Crystal	Symmetry	System	experimental value	Theory	Remark	Atomic volume [A^3/atom]
ordered Ba0.5Ca0.5TiO3	Imm2	-	-	rigid-ion Morse (force field)	doubtful	12.2
Al2GaIn3N6	P3m1	+0.5% biaxial strain parallel to (10-10)	-	PET-OMat-S (machine-learned potential)	-	13.6
WTiHf2O8	Pmmm	uniaxial [100] strain of +2.4%	-	MACE-MPA-0 (machine-learned potential)	-	12.3
potassium tetrachloropalladate(II)	P4/mmm	+1.5% biaxial strain parallel to (001)	unstrained K2PdCl4 (P4/mmm): volume = 28.77 Å³/atom (diffraction)	DFT-PBEsol	-	29.1
C11b tungsten disilicide	-	-	volume = 13.48 Å³/atom (diffraction)	DFT (LDA)	-	13.2
vanadium sesquioxide	R-3m	+1.6% biaxial strain parallel to (0001)	unstrained V2O3 (R-3c): volume = 9.86 Å³/atom (diffraction)	DFT-PBEsol	-	18.1
V2BiLaO8	I-4m2	-	-	DFT-PBE	-	15.3
Al4Ni3Co	P4/mmm	-	-	PET-OMat-S (machine-learned potential)	-	11.9
ordered In0.5Al0.5N	I-42d	-	-	DFT-PBE	-	13.1
RePb2LiO6	Fm-3m	-	-	rSCAN	-	12.4
TaW2N3	P-6m2	+2% uniaxial strain along [0001]	-	CHGNet 0.3.0 (machine-learned potential)	-	10.6
ordered Na0.5Li0.5TaO3	R3	uniaxial [1-100] strain of +3%	-	MACE-MPA-0 (machine-learned potential)	-	12.0
TiTaS2Se2	P3m1	-	-	PBE+D3(BJ)	-	20.0
Zr3MoC4	C2/m	+3% uniaxial strain along [001]	-	MACE-MPA-0 (machine-learned potential)	-	12.5
ordered W0.75Mo0.25O3	P4/mmm	+1.2% biaxial strain parallel to (110)	-	SevenNet-0 (machine-learned potential)	-	14.6
Hf2PbBaO6	P4/mmm	at 5 gigapascals	-	DFT-PBEsol	-	13.7
ordered Hf0.5Ti0.5O2	Pmc2_1	+0.75% biaxial strain parallel to (100)	-	DFT-r2SCAN	-	18.6
ordered Ba0.5Sr0.5TiO3	P4/mmm	+0.75% biaxial strain parallel to (100)	-	DFT-PBEsol	-	12.3
NiCo3Mn	R3m	-	-	DFT-PBEsol	-	10.3
WC-type MoN	P-6m2	-	MoN (P63mc): volume = 10.01 Å³/atom (diffraction)	DFT (LDA)	-	9.8
CoAl	P3m1	-	-	MACE-MPA-0 (machine-learned potential)	-	12.9
ordered Zr0.75Ti0.25N	P4/mmm	+1.5% biaxial strain parallel to (001)	-	DFT-PBE	-	11.9
PbCdTe2	R-3m	-	-	DFT-PBE	-	31.7
ordered Hg0.5Zn0.5Se0.25Te0.75	Pm	-	-	PET-OMAD-S (machine-learned potential)	-	29.7
Bi2Mg2Yb	P-3m1	+1.2% biaxial strain parallel to (0001)	unstrained Bi2Mg2Yb (P-3m1): volume = 29.57 Å³/atom (173 K, diffraction)	SevenNet-0 (machine-learned potential)	-	31.1
Ta2HfC3	Immm	-	-	optB88-vdW	-	11.5
lutetium tantalate	P2/c	uniaxial [100] strain of +1.5%	unstrained LuTaO4 (P2/c): volume = 11.92 Å³/atom (diffraction)	DFT-PBE	doubtful: this method may have relaxed the cell to another structure than the given one	12.6
bronze-phase titanium dioxide	-	+1.5% biaxial strain parallel to (001)	unstrained TiO2 (P42/mnm): volume = 10.39 Å³/atom (300 K, diffraction)	Buckingham (force field)	-	12.2
ordered NiGe0.5Si0.5	Pmc2_1	-	-	DFT-PBEsol	-	12.5
Cd3Br4Cl2	P-1	-3.6% biaxial strain parallel to (100)	-	DFT (LDA)	-	25.3
spinel cadmium chromium sulfide	-	-	volume = 19.05 Å³/atom (diffraction)	DFT-PBEsol	-	18.7
CrTlS2O8	P321	-	-	PBE+U	-	15.9